First-principles data

Crystal, Space group, System, Method, Remark, Result, measured
MoPt2-type Pt2V, "Immm, #71", -, PW91+SOC, -, N(E) within ~0.2 eV of E_F 0.750 states/eV per atom; mean carrier speed at the Fermi energy 4.162 10⁵ m/s, -
wurtzite aluminium phosphide, -, "(10-10) face, 6.7 Å film", LAK, -, IP 6.1 eV, -
Sb4Se3Te3, "C2/m, #12", "ultrathin sheet, 2 layers", PBE+D3, -, conduction band minimum below the vacuum level 4.3 eV, -
MoWSe4, "P-6m2, #187", "point defect Ta(W), 1 in 4", LDA, doubtful: it includes the strain energy of another functional's geometry, energy of substitution -0.6 eV, -
CsCl-type HgLi, "Pm-3m, #221", -, SCAN, -, N(E) within ~0.4 eV of E_F 0.297 states/eV per atom, -
wurtzite AgBr, P63mc, -, r2SCAN, -, theoretical widest DOS gap near the Fermi level E_F 1.561 eV; theoretical occupied-unoccupied gap 1.561 eV, "AgBr (Fm-3m): band gap 2.68 eV (4.2 K, analysis of the indirect optical absorption edge)"
SrCaGe, Pnma, "(001) surface, 4.6 Å film", PBE, -, IP 2.2 eV, -
InGa5P2As4, P3m1, "Ge substituting for Ga (site 5 of 5), 1 in 15", PBE+D3, -, theoretical occupied-unoccupied gap 0.000 eV, -